## CuIrLa (Pnma)
r2SCAN results
ρ: 11.05 g/cm³
signed distance to the hull of all other phases (positive above): 106 meV/atom
cohesion energy: 5.43 eV/atom
D(E_F): 0.35 per eV per atom

## InScN₂ (Pmc2₁), (110)-oriented surface
r2SCAN results
semilocal IP: 4.79 eV
semilocal EA: 2.69 eV

## AgCoZr₄ (P4/mcc), (310)-oriented surface, treated as non-magnetic
r2SCAN results
surface energy: 1.60 J m⁻²

## NbTeSe (R3m)
r²SCAN+rVV10 results
ρ: 6.67 g/cm³
signed distance to the hull of all other phases (positive above): 16 meV/atom
cohesion energy: 4.76 eV/atom
D(E_F): 0.40 per eV per atom

## B2 PdCa, neutral Pd vacancy (V_{Pd})
r²SCAN with the RPA's correction results
RPA-corrected palladium vacancy formation energy: 1.25 eV

## CdGeN2 (Pna21)
HSE06 results
ΔH_f: 0.00 eV/atom

## Al₁₅Y₁₆SiO₄₈ (P1̄), (111̄)-oriented surface
r2SCAN results
surface energy: 1.42 J m⁻²

## PbMg8Hg3S12 (P1)
r²SCANh results
calculated band-gap energy: 2.20 eV

## Y16CuW7O48 (P1)
r2SCAN results
remark: the magnetic order is undecided
maximum local magnetic moment: 0.51 Bohr magnetons
net magnetization: 0.01 T
energetic preference for ferromagnetism over the lowest-lying alternative ordering: 0.0 meV per magnetic atom

## Zr₂YN₃ (I4/mmm)
LDA results
bulk modulus K: 246 GPa

## Ba2SiSe2S2 (P21/m)
an estimate of Ce³⁺'s light (PBEsol ΔSCF and a learned potential's force constants) results
predicted Stokes shift ΔS of the Ce³⁺ activator: 0.31 eV
estimated FWHM of each of the two Ce³⁺ emission bands at room temperature: 215 meV

## B4C (Cm)
evGW0 from r²SCAN results
evGW0 direct band gap: 4.47 eV
measured: B4C (R-3m): band gap 2.09 eV (optical measurements)

## C₈F₈ (I4₁/a)
r²SCAN+rVV10 results
bulk modulus K: 13 GPa

## Al₂MgSiN₄ (Pmn2₁), (100)-oriented surface
r2SCAN results
remark: from the mean of two faces 0.8 eV apart
semilocal IP: 6.12 eV
semilocal EA: 1.21 eV

## ScHBr₂ (P6₃/mmc)
rev-vdW-DF2 results
net magnetic moment μ: 0.00 μB per atom

## Nb₉RhSe₂₀ (P1̄)
r²SCAN+rVV10 results
bulk modulus K: 37 GPa

## Cu2MgGeTe4 (I-42m)
DD-r²SCANH with spin-orbit coupling results
calculated band-gap energy: 0.69 eV

## ZnNiSc (Cmcm)
r2SCAN results
net magnetic moment μ: 0.00 μB per atom

## SnSc₅ (Cmmm), (010)-oriented surface
r2SCAN results
remark: on the Sc side of (010), next to Sc
activation barrier E_a for N₂(ads) dissociation calculated with the r2SCAN functional: 0.37 eV
E_ads(dissociated N₂, adjacent fragments, r2SCAN): -7.05 eV

## V₆Si₅ (Ibam)
r2SCAN results
bulk modulus K: 179 GPa

## KMgBO3 (P213)
r²SCANh results
calculated E_g (direct): 6.16 eV
ρ: 2.58 g/cm³
signed distance to the hull of all other phases (positive above): 1 meV/atom
measured: density 2.543 g/cm³ (powder, X-ray density, X-ray diffraction)

## B2 CoTi (Pm3̄m), (110)-oriented surface
r2SCAN results
surface energy: 2.30 J m⁻²

## InCdAsS (R3m)
r²SCAN+rVV10 results
ρ: 5.20 g/cm³
signed distance to the hull of all other phases (positive above): 20 meV/atom
cohesion energy: 3.08 eV/atom

## Na₂SiP₂ (Ibam)
r2SCAN results
high-frequency dielectric constant ε_∞ (r2SCAN): 5.99

## SrBi5O9 (P1), (001) surface
r²SCAN+rVV10 results
remark: perhaps lowered by a distortion
surface energy: 0.30 J m⁻²

## Cd₂SeS (I4̄2d), (001)-oriented surface
r2SCAN results
surface energy: 0.54 J m⁻²

## SnPd₅Te₂ (I4/mmm)
r2SCAN results
ΔH_f: -0.45 eV/atom

## AlNbTi₂B₈ (P6/mmm)
r2SCAN results
ρ: 4.81 g/cm³
signed distance to the hull of all other phases (positive above): 33 meV/atom
cohesion energy: 6.47 eV/atom
D(E_F): 0.22 per eV per atom

## Ag₂Tl₂GeTe₄ (Fmm2), (100)-oriented surface
r2SCAN results
surface energy: 0.14 J m⁻²

## Zr₇ZnSrO₁₆ (P1)
r²SCAN0 results
remark: without LO-TO splitting
highest Γ-point phonon frequency: 830 cm⁻¹

## Hf8Ti15TaO48 (Cm)
r2SCAN results
ΔH_f: -3.43 eV/atom

## AlBiSe₃ (Ama2), (010)-oriented surface
r²SCAN+rVV10 results
ionization potential (IP): 6.09 eV